Q: What does hybrid DFT (HSE06) give for tetragonal Cs₂Li₂TiS₄ (P4₂/mcm, tetragonal)?
A: The theoretical E_g (direct) is 3.60 eV and the theoretical band gap including spin-orbit coupling is 3.39 eV.

Task: estimate the hybrid DFT (HSE06) result for Rb2NpF6 (P-31m).
Answer: theoretical E_g (direct) 4.21 eV

Task: estimate the hybrid DFT (HSE06) result for hexagonal WS₂ (P-6m2, hexagonal).
Answer: theoretical E_g (direct) 2.27 eV, theoretical band gap including spin-orbit coupling 1.59 eV and theoretical SOC-corrected minimum direct gap 2.02 eV
As measured, WS2 (P-6m2) has an optical gap of 1.97 eV (film, 1 layer, optical absorption edge). As measured, WS2 (phase not stated) has a smallest direct gap of 1.93 eV (single crystal, 5 K, exciton transition at K point, optical absorption).

Task: estimate the hybrid DFT (HSE06) result for orthorhombic Li₅CrCl₈ (Cmmm, orthorhombic).
Answer: theoretical E_g (direct) 4.34 eV

Task: estimate the hybrid DFT (HSE06) result for hexagonal NaNbTe₂ (P6₃/mmc, hexagonal).
Answer: theoretical E_g (direct) 1.17 eV, theoretical band gap including spin-orbit coupling 0.77 eV and theoretical SOC-corrected minimum direct gap 1.02 eV

Q: What does hybrid DFT (HSE06) give for monoclinic Ba₂Pb₃O₈ (C2/m, monoclinic)?
A: The theoretical E_g (direct) is 2.72 eV, the theoretical band gap including spin-orbit coupling is 2.48 eV and the theoretical SOC-corrected minimum direct gap is 2.72 eV.

Task: estimate the hybrid DFT (HSE06) result for orthorhombic Ba₂Sc₂O₅ (Pbam, orthorhombic).
Answer: theoretical E_g (direct) 4.32 eV and theoretical band gap including spin-orbit coupling 4.17 eV

Task: estimate the DFT (r2SCAN) result for orthorhombic Cu₂ZnF₆ (Pnnm, orthorhombic).
Answer: theoretical E_g (direct) 1.45 eV

Task: estimate the hybrid DFT (HSE06) result for monoclinic EuBiO₂I (P2₁/m, monoclinic).
Answer: theoretical E_g (direct) 1.68 eV

Q: What does hybrid DFT (HSE06) give for Ag3RhCl6 (P21/c)?
A: The theoretical E_g (direct) is 2.52 eV and the theoretical band gap including spin-orbit coupling is 2.51 eV.

Q: What does hybrid DFT (HSE06) give for orthorhombic NaCaVO₄ (Cmcm, orthorhombic)?
A: The theoretical E_g (direct) is 5.38 eV and the theoretical band gap including spin-orbit coupling is 5.38 eV.

Task: estimate the hybrid DFT (HSE06) result for orthorhombic C₄H₆AgN₃ (Pna2₁, orthorhombic).
Answer: theoretical E_g (direct) 4.92 eV and theoretical band gap including spin-orbit coupling 4.91 eV